Calculations on strontium titanium oxide (No. 99) (+0.8% biaxial strain in the (001) plane) with DFT-r2SCAN yield a cell volume per atom of 12.1 Å³ per atom. Experimentally, unstrained SrTiO3 (Pm-3m) has a volume of 11.91 Å³/atom (diffraction).
Calculations on HgKH2S2 (No. 115) (at 8 GPa) with DFT-PBEsol yield a cell volume per atom of 15.5 Å³ per atom.
Calculations on Ti3Sr2BaO9 (No. 164) (+1% biaxial strain in the (0001) plane, other dimensions held) with DFT-r2SCAN yield an average nearest-neighbor distance ⟨d_NN⟩ of 2.142 Å, a shortest bond length from O to its first coordination sphere of 1.981 Å and a largest O–ligand distance in the first coordination shell of 1.989 Å.
With RPBE+D3, we obtain for GaLuO3 (No. 156) (-3.6% biaxial strain in the (0001) plane) a total energy per atom referenced to zero strain of 32.41 meV per atom and a ⟨σ_∥⟩ (tension positive) of -11.40 GPa.